Task: estimate the DD-PBE0 result for dipotassium ditelluride (KTe) (Pbam, no. 55) ((001) biaxial strain, ε = -1.6%).
Answer: calculated direct band gap 1.802 eV

Q: What does PBEsol give for Pt4MoNb (Pmmm, no. 47)?
A: The DOS within ~0.2 eV of EF is 0.583 states/eV per atom, the shear modulus (VRH average) is 140.7 GPa, the isotropic Young's modulus in the Voigt–Reuss–Hill (VRH) scheme is 363.2 GPa, the VRH Poisson's ratio is 0.291, the longitudinal sound velocity vl (polycrystalline) is 5.199 km/s and the S-wave velocity of the polycrystalline material is 2.824 km/s.

Q: What does PBEsol+D3(BJ) give for SnP3 (Pmm2) (remark: doubtful)?
A: The avg. Fermi velocity vF is 6.215 10⁵ m/s.

Task: estimate the LDA result for GaSc2N3 (C2/c, no. 15) (lattice fixed to that of Sc2InN3).
Answer: calculated direct band gap 1.398 eV

Experiment gives unstrained NiGe (Pnma) a volume of 13.40 Å³/atom (diffraction).
Task: estimate the HISS result for nickel germanide (NiGe) (P4/nmm, no. 129) ((110) biaxial strain, ε = -4.5%).
Answer: average volume per atom 11.8 Å3/atom

Q: What does LDA give for MnPt5 (Cmmm) (remark: doubtful: it includes the strain energy of another functional's geometry)?
A: The formation energy is -0.13 eV per atom.

Task: estimate the AM05 result for ordered Si0.3Ge0.7 (R3m, no. 160) ((0001) biaxial strain, ε = +1%).
Answer: average volume per atom 22.5 Å3/atom

Q: What does r2SCAN give for PbGeSi4 (Cm, no. 8)?
A: The formation energy is 0.16 eV per atom.

In experiments on Sc (P63/mmc), the bulk modulus is 56.7 GPa (α, hcp, 300 K).
Q: What does r2SCAN give for hcp scandium?
A: The compression modulus is 55 GPa.

Task: estimate the PBEsol result for Ni2MoMgC (P4/mmm, no. 123) (lattice fixed to that of MgFeNi2C) (remark: without LO-TO splitting).
Answer: highest optical phonon frequency at Γ 1021 1/cm

Task: estimate the HSE06 result for NaKCsAs (P-3m1, no. 164) (lattice fixed to that of CsKNaP) (remark: without LO-TO splitting).
Answer: highest optical phonon frequency at Γ 182 1/cm

Q: What does HSE06 give for PbSnSTe (P21/m)?
A: The lattice constant a is 7.571 Å, the b-axis lattice constant is 4.365 Å, the lattice parameter c is 7.684 Å, the volumetric mass density is 6.757 g/cm^3, the mean NN distance is 2.895 Å and the β (conventional cell) is 110.0 deg.

Task: estimate the PBEsol result for Cs2HSeI (P21/m, no. 11).
Answer: compression modulus 9 GPa

Q: What does PBEsol give for HfCdCu2Se2Te2 (Fmm2, no. 42) (+1% (001) biaxial strain, out-of-plane dimension fixed)?
A: The calculated direct band gap is 0.786 eV.

Task: estimate the PBEsol+U result for CuLaO2 (P63/mmc, no. 194).
Answer: calculated direct band gap 3.003 eV

Q: What does PBE0 give for TiRbKF4Cl2 (Cm, no. 8)?
A: The shear modulus (VRH average) is 7.48 GPa, the isotropic Young's modulus in the Voigt–Reuss–Hill (VRH) scheme is 19.16 GPa, the highest phonon frequency at q = 0 for the cell used in the calculation is 600.6 1/cm, the Rb2TiF4Cl2–K2TiF4Cl2 mixing energy (C2/m endmembers as reference) is 2.233 meV per atom, the VRH Poisson's ratio is 0.280 and the longitudinal sound velocity vl (polycrystalline) is 2.983 km/s.

Task: estimate the r2SCAN+rVV10 result for Ag3Mo (Pmmm, no. 47) (remark: doubtful).
Answer: avg. Fermi velocity vF 3.735 10⁵ m/s

Task: estimate the r2SCAN result for FeVF6 (R-3, no. 148) ((0001) biaxial strain, ε = +2%) (remark: doubtful: the reference from which the result counts may be unsound).
Answer: elastic strain energy -26.94 meV per atom

Q: What does PET-OMat-S (machine-learned potential) give for AgPd2Sc (P4/mmm, no. 123) (remark: without LO-TO splitting)?
A: The highest optical phonon frequency at Γ is 200 1/cm.

Task: estimate the LDA result for InBi3S6 (R3m, no. 160) ((0001) biaxial strain, ε = +1.5%).
Answer: average volume per atom 23.8 Å3/atom

Task: estimate the WC result for KMg4SbBi2 (P4/mmm, no. 123) (uniaxially strained by +2.4% along [001]).
Answer: calculated direct band gap 0.806 eV

Q: What does HSE12s give for NiHf6Sb2 (P-62m, no. 189)?
A: The calculated bandgap is 0.00 eV.

As measured, NbBiBa2O6 (double perovskite, R-3) has a band gap of 2.8 eV (film, 300 K, UV-vis-NIR absorption).
Q: What does HISS give for NbBiBa2O6 (R-3, no. 148) ((0001) biaxial strain, ε = +1%)?
A: The calculated bandgap is 3.68 eV.

Task: estimate the HSE06 result for GaMg2AuO4 (I-42m, no. 121).
Answer: calculated direct band gap 1.866 eV